First-principles data

DFT (r2SCAN) predicts that CsAg2Cl3 (space group Immm) (on the lattice of RbAg2Cl3) (remark: without LO-TO splitting) has a highest Γ-point phonon frequency of 232 cm^-1.
AM05 gives InAl3P2Sb2 (space group #35) an effective mass of electrons of 0.17 m_e.
mBJ gives RbLaSeTe (space group R3m) a computed smallest direct gap of 2.450 eV.
hybrid DFT (HSE06) predicts that IrAg7 (space group #225) (+3% (001) biaxial strain) has a DOS within ~0.2 eV of EF of 0.309 states/eV per atom, a ΔE vs. the undeformed cell of 6.585 meV per atom and an average in-plane stress (σxx + σyy)/2 (tensile > 0) of 1.806 GPa.
HSEsol gives InS (space group #160) ((0001) in-plane biaxial strain of -3.6%, no out-of-plane cell relaxation) a computed smallest direct gap of 2.126 eV. Experiment gives unstrained InS (Pnnm) a smallest direct gap of 2.45 eV (single crystal, 290 K, electroreflectance).
DFT (r2SCAN) predicts that Mg4STe3 (space group #160) has a crystal density of 3.453 g/cm³, a mean nearest-neighbour distance of 2.661 Å, a lattice parameter along the a axis of 4.423 Å, a lattice parameter c of 43.60 Å and a ⟨d⟩ from the Mg site to its 4 NNs of 2.719 Å.
OFR2 gives TiPdTe4 (space group P-3m1) (remark: doubtful: the average over energy may be far from the value at the Fermi level itself, and can even change the other way) a DOS within ~0.2 eV of EF of 0.514 states/eV per atom.
DFT (LDA) gives GaAsO4 (space group C2221) a volume per atom of 14 Å³/atom. When GaAsO4 (P3121) is measured, the volume is 13.63 Å³/atom (293 K, diffraction).
MS1 predicts that Ni2Al3In (space group Pn-3m) (remark: doubtful) has a DOS within ~0.4 eV of EF of 0.385 states/eV per atom.
MACE-MPA-0 (machine-learned potential) gives MgGaAlO4 (space group #74) a heat of formation of -2.7 eV atom⁻¹.
DFT (r2SCAN) predicts that AgMgBi (space group #216) (at 3 gigapascals) has a min. optical phonon freq. at Γ (imag. as negative) of 127.2 cm^-1.
GW (G0W0@r2SCAN) gives Y2Ga2AlN5 (space group #166) (using the Y2Sc2AlN5 cell parameters) a computed smallest direct gap of 2.237 eV.
DFT-PBEsol gives CsAuHgTe2 (space group #67) a heat of formation of -0.4 eV atom⁻¹.
HSEsol predicts that MgZrIrGa (space group #216) has a computed smallest direct gap of 1.790 eV.
DFT-PBEsol predicts that Sr2MgS3 (space group P-3m1) (remark: without LO-TO splitting) has a highest Γ-point phonon frequency of 311 cm^-1.
DFT-PBEsol gives KAuTe (space group #216) a crystal density of 7.113 g/cm³, a mean nearest-neighbour distance of 3.021 Å, a lattice parameter along the a axis of 6.977 Å and a ⟨d⟩ from the K site to its 4 NNs of 3.021 Å.
DFT (r2SCAN) predicts that Sc2AgC (space group #166) has a volume per atom of 17 Å³/atom.
DFT (r2SCAN) gives Cd4SSe3 (space group #31) a volume per atom of 28 Å³/atom.
r2SCAN-L gives CuInSn (space group #216) a volume per atom of 22 Å³/atom.
DD-r2SCANH gives BiSbTe5 (space group #8) (-1% uniaxial strain parallel to [010]) a computed smallest direct gap of 0.846 eV.
TM gives BaLaAgS2Se (space group Cmcm) (remark: doubtful: it includes the strain energy of another functional's geometry) a heat of formation of -1.7 eV atom⁻¹.
DFT-PBEsol gives CsNa2As (space group #160) a DOS within ~0.2 eV of EF of 0.256 states/eV per atom, an average Fermi velocity of 1.262 10⁵ m/s, a modulus of rigidity (Hill average) of 6.80 GPa, an E_VRH of 17.41 GPa, an elastic tensor component C11 of 37.21 GPa and an elastic tensor component C12 of 10.10 GPa.
DFT (r2SCAN) gives CsVN2 (space group Fd-3m) a heat of formation of -1.0 eV atom⁻¹.
hybrid DFT (HSE06) gives ScGe (space group #63) (+0.8% (001) biaxial strain) a volume per atom of 19 Å³/atom.
DFT (r2SCAN) predicts that In4AlPAs4 (space group #160) (-1% uniaxial strain parallel to [11-20]) has a min. optical phonon freq. at Γ (imag. as negative) of 34.70 cm^-1.
DFT (r2SCAN) predicts that MgCd4S3Te2 (space group #119) has a min. optical phonon freq. at Γ (imag. as negative) of 34.17 cm^-1, a lattice thermal conductivity at 300 K, averaged over x, y and z of 5.298 W/mK, a phonon thermal conductivity κph in the plane normal to c at 300 K of 6.127 W/mK and an average lattice thermal conductivity of the isotopically pure crystal at 300 K of 5.442 W/mK.
DFT (r2SCAN) predicts that InGa3PAs3 (space group #160) (+3% uniaxial strain parallel to [1-100]) (remark: without LO-TO splitting) has a highest Γ-point phonon frequency of 332 cm^-1.
Tersoff (force field) gives Si3C (space group #44) (-3% (001) biaxial strain) a min. optical phonon freq. at Γ (imag. as negative) of 171.0 cm^-1.
hybrid DFT (HSE06) gives SnSi3 (space group #10) a volume per atom of 23 Å³/atom.
TM gives TiRu2In (space group Fm-3m) a DOS within ~0.2 eV of EF of 1.002 states/eV per atom and an average Fermi velocity of 2.710 10⁵ m/s.
DFT (LDA) predicts that La2AlPb (space group #38) (remark: doubtful: it includes the strain energy of another functional's geometry) has a heat of formation of -0.5 eV atom⁻¹.
hybrid DFT (HSE06) predicts that Ba2Ir (space group #186) (remark: without LO-TO splitting) has a highest Γ-point phonon frequency of 107 cm^-1.